Calculated properties

Crystal	Symmetry	Case	Theory	V/N [Å³/atom]	observed
CrCuAsCl	R3m	-	DFT-PBE	19	-
In2AgCoBa	I4mm	-	SevenNet-0 (machine-learned potential)	26	-
Au3Si	Fm-3m	-	TPSS	17	-
TaLuO4	P-42_1m	-	MACE-MPA-0+D3(BJ) (machine-learned potential)	13	TaLuO4 (P2/c): volume 11.92 Å³/atom (diffraction)
SnZrBa6O2	P4/mmm	-	DFT (LDA)	31	-
Pb3CdSeTe3	Amm2	-	GFN1-xTB (tight binding)	29	-
Hf3GeO8	Cm	-	DFT-PBEsol	13	-
ordered Si0.5Ge0.5	Cm	+2.4% equibiaxial strain in (001)	SevenNet-0 (machine-learned potential)	22	-
CrW7	C2/m	-	DFT-r2SCAN	15	-
ReW3S8	P-6m2	at p = 1.5 GPa	PBE+D3(BJ)	17	-
Sr2RbAsI2	P-6m2	-	PET-OMAD-S (machine-learned potential)	38	-
Rb4ZrSe4	P-43m	+1% biaxial strain in the (110) plane	DFT-PBEsol	37	-
Al3Au	Fm-3m	-	PBE+D3(BJ)	16	-
B20 CoSi	P213	-	AM05	10	-
Al3CuCo2W2	Pmmm	at p = 12 GPa	DFT-PBE	13	-
NbBiLi2O6	R-3	at p = 6 GPa	DFT-PBE	11	-
AlB5P6	Amm2	-	GFN1-xTB (tight binding)	18	-
LaIrIn5	P4/mmm	-	DFT-PBE	25	-
MoPt2-type VPt2	Immm	-	DFT-PBE	15	volume 14.39 Å³/atom (diffraction)
FeF2	P4_2/mnm	-	WC	12	volume 12.16 Å³/atom (diffraction)
InBSb2	P3m1	-	DFT-PBE	27	-
SnAg3	Fm-3m	-	SCAN	19	SnAg3 (Pmmn): volume 18.49 Å³/atom (diffraction)
Mo2W	P-3m1	+1% equibiaxial strain in (0001)	DFT (LDA)	15	-
ordered InP0.25As0.75	Pmm2	-	GFN1-xTB (tight binding)	28	-
face-centered cubic Co	-	+2.4% equibiaxial strain in (001)	DFT-r2SCAN	11	unstrained Co (Fm-3m): volume 11.13 Å³/atom (diffraction)
Sn2Si	P3m1	-	PET-OMat-S (machine-learned potential)	31	-
ordered Sn0.5Ge0.5	I-4m2	-	DFT-r2SCAN	23	-
rock-salt VC	Fm-3m	-	RPBE	9	volume 9.14 Å³/atom (diffraction)
WC-type NbN	P-6m2	-1% uniaxial strain along [0001]	DFT-PBEsol	11	unstrained NbN (P-6m2): volume 10.44 Å³/atom (diffraction)
ordered GaSe0.75S0.25	Pm	-	DFT (LDA)	23	-
TiSi3O8	C2/m	+1.5% biaxial strain in the (010) plane	SevenNet-0+D3(BJ) (machine-learned potential)	9	-
ZnCoO3	R-3	uniaxial [0001] strain of +0.5%	MACE-MPA-0 (machine-learned potential)	10	-